Benchmark for ScSiTe3 (R-3)

Lattice constant c
- lab: 21.292 Å (hexagonal)
- calculated, HSE06+D3: 21.91 Å

Lattice constant a
- lab: 6.996 Å (powder, X-ray diffraction)
- calculated, HSE06+D3: 6.997 Å